DFT results

* VS2Br2 [#2]: r2SCAN+rVV10 effective mass of electrons 8.20 m_e
* HfZn2Ga2 [Cmcm]: r²SCAN mean atoms-in-molecules (AIM) basin volume for Hf 14.9 Å^3, mean atoms-in-molecules (AIM) basin volume for Zn 14.6 Å^3, mean atoms-in-molecules (AIM) basin volume for Ga 18.0 Å^3
* Mg-Cu-Ga compound Mg3CuGa3 [#12]: r²SCAN mean atoms-in-molecules (AIM) charge on Mg 1.55 e, mean atoms-in-molecules (AIM) charge on Cu -0.96 e, mean atoms-in-molecules (AIM) charge on Ga -1.23 e
* thallium tantalum sulfide TlTaS3 [#62]: HSE computed minimum direct band gap 1.12 eV, computed band gap in the presence of spin-orbit coupling 1.10 eV, computed SOC-corrected minimum direct gap 1.12 eV; vs expt.: optical gap 0.78 eV (at an unstated temperature)
* Cr-Rh-Pt compound CrRh2Pt8 [#12]: r²SCAN first-neighbor distance r(Pt–Pt) 2.72 Å, shortest Cr–Pt bond length 2.73 Å, shortest Rh–Pt bond length 2.73 Å
* Sr-Rh-Ga compound SrRhGa2 [#63]: r²SCAN shear modulus G 29.7 GPa, Young's modulus E 76.8 GPa, Poisson ratio (ν) 0.29, density 6.45 g/cm3, K 58.5 GPa, universal elastic anisotropy (AU) 0.99
* palladium silver selenide Pd5AgSe [#123]: r²SCAN shear modulus G 42.4 GPa, Young's modulus E 116 GPa, Poisson ratio (ν) 0.37, density 10.5 g/cm3, K 147 GPa, universal elastic anisotropy (AU) 0.47
* Ca-Pd-Ag compound CaPd2Ag3 [#191]: r²SCAN computed energy gap 0.00 eV
* C4H6N6O3 [#15]: r2SCAN+rVV10 electron DOS effective mass 19 m_e, NC (300 K) 2.2e+21 cm⁻³, CB1–CB2 separation 0.00 eV, mh* 5.8 m_e, hole DOS mass mdh 11 m_e, valence band effective density of states Nv at 300 K 9.3e+20 cm⁻³
* hafnium titanium arsenide HfTi3As4 [#156]: r²SCAN mean atomic volume 17.9 A^3/atom
* Cs4YNp3S8 [R-3m]: r2SCAN+rVV10 in-plane (ab) hole effective mass 1.0 m_e, effective mass of holes in the c direction 14 m_e
* tungsten iron aluminum boride W2Fe5AlB2 [#127]: r²SCAN B 2p orbital occupancy per atom 2.7, occupied B 2p band center relative to the Fermi level -4.82 eV
* Ba5Te4S [#71]: r2SCAN+rVV10 computed minimum direct band gap 2.00 eV, computed band gap in the presence of spin-orbit coupling 1.65 eV
* Pb2MgFeO6 [R3]: r2SCAN+U mean atoms-in-molecules (AIM) charge on Pb 1.89 e, mean atoms-in-molecules (AIM) charge on Mg 1.76 e, mean atoms-in-molecules (AIM) charge on Fe 1.91 e, mean atoms-in-molecules (AIM) charge on O -1.24 e
* dysprosium iron carbide DyFeC2 [#38]: r²SCAN Dy 5d orbital occupancy per atom 2.0, occupied Dy 5d band center relative to the Fermi level -3.64 eV, Fe 3d orbital occupancy per atom 6.6, occupied Fe 3d band center relative to the Fermi level -2.56 eV, C 2p orbital occupancy per atom 3.3, occupied C 2p band center relative to the Fermi level -5.06 eV
* yttrium scandium selenide Y4ScSe5 [#87]: r²SCAN reflection dip wavelength λ_dip 400 nm, reflectance at the dip 6 %